At the HSE06@PBE level, a nanosheet of 3R-moly disulfide in R3m (2-layer) (remark: doubtful) shows an ionization energy of 5.54 eV. Experimentally, MoS2 (2H monolayer, P63/mmc) has an ionisation energy of 6.02 eV (monolayer, UPS).
At the PBE+D4 level, Mg4Ag3Au in Im-3m shows a volume of 18.0 Å³/atom.
At the PBEsol level, orthorhombic Ga3In2AlSb6 in C222 shows a volume of 24.1 Å³/atom.
According to HSEsol, tetragonal ordered PbS0.5Se0.5 (110) in P4/mmm (6.0-Å-thick slab) has a computed smallest direct gap of 1.809 eV. Measurements on bulk PbS0.5Se0.5 (alloy, Fm-3m) find a band gap of 0.33 eV (300 K).
According to PBE, triclinic AgAuPt3 in P-1 has a density of states within about 0.4 eV of the Fermi level of 0.860 states/eV per atom.
At the PBE level, rhombohedral FeCo in R-3m shows a lattice constant a of 2.538 Å, a lattice constant c of 12.26 Å, a density of 8.364 g/cm³, a mean distance to the nearest neighbour of 2.514 Å and a shortest distance between two atoms of 2.514 Å. In the lab, FeCo (wairauite, Pm-3m) shows a density of 8.2 g/cm³.
At the CHGNet 0.3.0 (machine-learned potential) level, the (001) surface of HfTe2 in Fd-3m (14.1 Å film) shows a surface energy of 0.12 J/m2.
According to PBEsol, aluminum on the germanium site (Al(Ge)) in orthorhombic GeCu2O4 in Fddd (substitution level 1/4) has a density of states within about 0.4 eV of the Fermi level of 0.494 states/eV per atom.
At the HSE06@PBE level, a neutral Se vacancy (4-fold site) in a sheet of Bi2OSe2 (20-atom cell) (remark: doubtful) shows an electron affinity of 4.32 eV.
According to PBE, Ge2PBr in Pmn21 (remark: doubtful: it includes the strain energy of another functional's geometry) has an energy of formation of -0.22 eV/atom.
At the PBEsol level, a neutral lithium monovacancy (V(Li)) (4-fold site) in α-LiH2N in I-4 (32 atoms per supercell) shows a mean outward shift of the defect site's first shell of neighbours of 0.131 Å and a largest shift of a host atom of 0.415 Å.
At the PBEsol level, hexagonal ordered Hf0.5Zr0.5 (11-20) in P-6m2 (9.5-Å-thick slab) shows a mean distance to the nearest neighbour of 3.004 Å, a distance between the film's outermost nuclei of 7.697 Å and a shortest distance between two atoms of 2.969 Å.
At the PBE level, hafnium on the indium site (Hf(In)) (site 2 of 2) in monoclinic Al2InP3 in Cm (substitution level 1/6) (remark: doubtful: the moment doesn't fit the electron count, so bands are partly filled on this k-mesh) shows a net spin moment of the cell of 0.750 μB and a largest spin moment on one atom of 0.249 μB.
At the PBEsol level, a neutral In vacancy in orthorhombic InS in Pnnm (32-atom cell) shows a mean outward shift of the defect site's first shell of neighbours of 0.209 Å and a largest shift of a host atom of 0.479 Å.
At the HSE06@PBE level, a (11-20) surface slab of ZnSiCS (approximately 8 Å thick, indexed in the unit cell of the ordered structure) shows an ionization energy of 5.37 eV.
According to SCC-DFTB (tight binding), rhombohedral metallic silver (11-20) in R-3m (4.3-Å-thick slab) has a density of states within about 0.2 eV of the Fermi level of 0.320 states/eV per atom.
At the SevenNet-0 (machine-learned potential) level, Cu2NiSn in P21/m shows a bulk modulus of 128 GPa.
At the PBE level, orthorhombic InSc5N6 (010) in Cmmm (6.8-Å-thick slab) shows an electron affinity of 2.99 eV.
At the r2SCAN level, a sheet of ZrTiSe4 in P2/m (2 layers) shows a work function of 5.48 eV.
At the PET-OMat-S (machine-learned potential) level, a neutral hydrogen interstitial defect (H(i)) in orthorhombic ordered NbS1.5Te0.5 in Pmn21 (24-atom host supercell, chemical potentials taken from the elemental phases) (remark: doubtful: it includes the strain energy of another functional's geometry) shows a defect formation energy of -0.41 eV.
At the PBE+D3(BJ) level, S substituting for I (next to 2 Cd) in CdHgI4 in P-4m2 (1 in 16) (remark: doubtful: the moment doesn't fit the electron count, so bands are partly filled on this k-mesh) shows a net spin moment of the cell of 0.735 μB and a largest spin moment on one atom of 0.274 μB.
At the HSE06@PBE level, monoclinic BiCdS2Br (010) in C2/m (6.0-Å-thick slab) shows an ionization energy of 6.32 eV.
According to PBEsol, Mg3Si2GeN6 in P31m has a shear modulus (Hill average) of 78.54 GPa, a Young's modulus (Hill average) of 200.9 GPa, a highest zone-centre vibration of the computed cell of 1016 cm⁻¹ and an energy of mixing from MgGeN2 and MgSiN2 in the P3m1 structure of -6.944 meV/atom.
According to r2SCAN, rock salt lead monoselenide has a lattice constant a of 6.182 Å. As measured, it has a = 6.125 Å (cubic).
According to HSE06, β-tritin tetranitride has a computed band gap of 1.38 eV. Experiment gives Sn3N4 (γ, spinel, Fd-3m) a band gap of 1.55 eV.
According to PBEsol, tetragonal Mn2CsP2 in I4/mmm has a density of states within about 0.2 eV of the Fermi level of 0.673 states/eV per atom, a spin polarisation near the Fermi level of -68.05 % and a largest spin moment on one atom of 1.858 μB. As measured, Mn2CsP2 (I4/mmm) has an ordered moment of 2.94 μB (for Mn, 3.5 K, neutron powder diffraction).
According to LDA, rhombohedral PbSi5N8 in R-3m has a computed widest gap near the Fermi level of 0.871 eV and a computed gap between filled and empty levels of 0.871 eV.
At the r2SCAN+rVV10 level, a neutral tellurium-on-platinum antisite (Te(Pt)) in 1T-platinum ditelluride (27 atoms per supercell) shows a density of states within about 0.4 eV of the Fermi level of 0.400 states/eV per atom.
At the PBEsol level, the (11-20) surface of ZnSnN2 in P3m1 (6.8 Å film) shows an electron affinity of 5.09 eV.
According to PBE, alpha-quartz silicon(IV) oxide has a volume of 13.4 Å³/atom. In experiments on SiO2 (P3221), the volume is 12.58 Å³/atom (diffraction).
At the PBEsol level, trigonal CuMgSrSb2 in P3m1 shows a lattice constant a of 4.445 Å, a lattice constant c of 7.845 Å, a density of 5.183 g/cm³, a mean distance to the nearest neighbour of 2.842 Å and a shortest distance between two atoms of 2.719 Å.
At the HSE03 level, rhombohedral ordered AlP0.6As0.4 (11-20) in R3m (7.9-Å-thick slab) shows a computed band gap of 1.79 eV.